First-principles data

With HSE06, we obtain for Na2H2SeS [Pmc2_1] a calculated lowest direct bandgap of 4.00 eV.

Calculations on GeAsS [C2/m] with HSE06 yield a calculated lowest direct bandgap of 0.95 eV.

Measurements on GaS (P63/mmc) find a smallest direct gap of 2.83 eV (single crystal, 298 K, peak position, possibly excitonic, reflection peak). With HSE06, we obtain for β-GaS [P63/mmc] a calculated lowest direct bandgap of 2.77 eV.

With r²SCAN, we obtain for CsRbCl2F2 [I4mm] a calculated lowest direct bandgap of 3.47 eV.

With HSE06, we obtain for Bi2TeO6 [Cmce] a calculated lowest direct bandgap of 2.97 eV, a calculated fundamental gap including spin–orbit effects of 2.91 eV, a ρ of 8.84 g/cm^3 and a signed distance to the hull of all other phases (positive above) of 6 meV/atom.

As measured, Cu3NbSe4 (P-43m) has a smallest direct gap of 2.45 eV (powder, optical absorption). With HSE06, we obtain for sulvanite copper niobium selenide a calculated lowest direct bandgap of 2.70 eV.

Calculations on Mg2Hg3(AsO4)2 [P-1] with HSE06 yield a calculated lowest direct bandgap of 2.78 eV.

Calculations on PON [Cc] with PBEsol yield a calculated lowest direct bandgap of 5.54 eV.